orthorhombic CrIr₂Rh [Ama2, no. 40], iron incorporated on the rhodium sublattice, 1 out of 8 by PBEsol (remark: doubtful) => substitution energy 0.0 eV
tetragonal CaCu₂P₂ [P4/nmm, no. 129] by r2SCAN-L => density of states within about 0.4 eV of the Fermi level 0.313 states/eV per atom
cubic Nb₂SnTi [F4̄3m, no. 216], (110) surface plane, 9.3 Å thick film by WC => work function 4.0 eV
cubic calcium fluoride, (311) surface plane, 8.2 Å thick film by HSE06 => calculated smallest direct gap 7.273 eV [experiment: bulk CaF2 (Fm-3m): smallest direct gap 12.1 eV (far-UV reflectance)]
Ta5Ru [Cmmm], (010) surface, 6.8 Å film by WC (remark: doubtful: it includes the strain energy of another functional's geometry) => surface energy 3.0 J/m²
orthorhombic CoFe₆Pt [Pmmm, no. 47], aluminum incorporated on the cobalt sublattice, 1 out of 4 by r2SCAN => density of states within about 0.4 eV of the Fermi level 0.526 states/eV per atom, spin polarisation near the Fermi level -47.19 %, largest spin moment on one atom 3.109 μB
monoclinic Ge₄Pt₄Y₃ [C2/m, no. 12], neutral interstitial yttrium, calculated in a cell of 33 atoms by rev-vdW-DF2 => density of states within about 0.4 eV of the Fermi level 0.386 states/eV per atom
rhombohedral InRhSrZn [R3m, no. 160], neutral indium-on-rhodium antisite, 32 atoms per supercell, pure elements as reference by SevenNet-l3i5 (machine-learned potential) => formation energy 0.7 eV
monoclinic rhenium dioxide trifluoride [P2₁/c, no. 14], chlorine incorporated on the oxygen sublattice (site 2 of 2), 1 out of 16 by HSE06 (remark: doubtful: the result may have an error that comes from the set-up or the analysis) => largest spin moment on one atom 0.438 μB
PdAu12In6 [R-3] by PET-OMAD-S (machine-learned potential) => formation energy -0.1 eV per atom
trigonal NiSb₂Sn [P3m1, no. 156], (112̄0) surface plane, 8.2 Å thick film by PBEsol => surface energy 0.0 J/m²
monoclinic AuGe₂Zr [C2/m, no. 12], neutral interstitial gold, 32 atoms per supercell, pure elements as reference by PET-OMat-S (machine-learned potential) => formation energy 1.6 eV